Co5Fe (space group Cmmm) by PET-OMat-S (machine-learned potential) → cell volume per atom 11.0 Å³/atom
Al7PAs4Sb2 (space group R3m) by r2SCAN+D3(BJ)-ATM → cell volume per atom 24.0 Å³/atom
LiH3O2 (space group C2/m), +1.5% (001) biaxial strain by PET-OMat-S+D3(BJ) (machine-learned potential) → cell volume per atom 7.5 Å³/atom; vs experiment: unstrained LiH3O2 (C2/m): volume = 7.59 Å³/atom (diffraction)
Zr2Hf2S7Se (space group Cm), at 4 GPa by DFT-r2SCAN → cell volume per atom 22.0 Å³/atom
SnGaF5 (tin gallium fluoride) (space group C2/c) by DFT-PBEsol → cell volume per atom 14.8 Å³/atom
Fe5Co2Ni intermetallic (space group I4/mmm) by MEAM (force field) → cell volume per atom 11.6 Å³/atom
CsCl-type ruthenium aluminide, -1.6% (110) biaxial strain by DFT (LDA) → cell volume per atom 12.7 Å³/atom; vs experiment: unstrained RuAl (Pm-3m): volume = 13.39 Å³/atom (diffraction)
TiTaRuCo3 intermetallic (space group R3m) by DFT-PBEsol → cell volume per atom 12.7 Å³/atom
CoNi5 intermetallic (space group P4/mmm) by PET-OMat-S (machine-learned potential) → cell volume per atom 10.8 Å³/atom
Mg2PbZnTe4 (magnesium lead zinc telluride) (space group Pm) by SCAN → cell volume per atom 33.6 Å³/atom
CaCoIn2 intermetallic (space group Cmcm) by optPBE-vdW → cell volume per atom 21.9 Å³/atom
TiCr2RuC2 (titanium chromium ruthenium carbide) (space group P6_3/mmc) by PET-OMat-S (machine-learned potential) → cell volume per atom 10.6 Å³/atom
C5H3BrN2Te2 (space group P1), at 4 gigapascals by rVV10 → cell volume per atom 13.9 Å³/atom
KAuC2N2 (space group R-3m) by PET-OMAD-S (machine-learned potential) → cell volume per atom 22.5 Å³/atom; vs experiment: KAuC2N2 (R-3): volume = 22.41 Å³/atom (diffraction)
B19 TiPd (space group Pmma) by DFT-r2SCAN → cell volume per atom 15.4 Å³/atom; vs experiment: TiPd (Pm-3m): volume = 16.08 Å³/atom (diffraction)
BST50 (space group P4/mmm), +1.6% (001) biaxial strain by DFT-PBEsol → cell volume per atom 12.4 Å³/atom
Pb3Zn2S2Te3 (space group Imm2) by AM05 → cell volume per atom 33.5 Å³/atom
Ba3Zn2Sn4 intermetallic (space group C2/m) by DFT-r2SCAN → cell volume per atom 32.9 Å³/atom
Pd2Cu3 (space group I4/mmm) by BEEF-vdW → cell volume per atom 13.7 Å³/atom
KYIn2Cl6 (potassium yttrium indium chloride) (space group R3) by DFT-HSE06 → cell volume per atom 34.2 Å³/atom
Ru3PtAl4 intermetallic (space group R-3m) by DFT-r2SCAN → cell volume per atom 13.4 Å³/atom
TaW7 (space group C2/m), +0.8% uniaxial strain along [100] by GFN1-xTB (tight binding) → cell volume per atom 16.7 Å³/atom
AgCuIn intermetallic (space group P-6m2) by PET-OMat-S (machine-learned potential) → cell volume per atom 17.7 Å³/atom
HfNbGe2 (space group P-6m2), at 5 GPa by DFT (LDA) → cell volume per atom 17.7 Å³/atom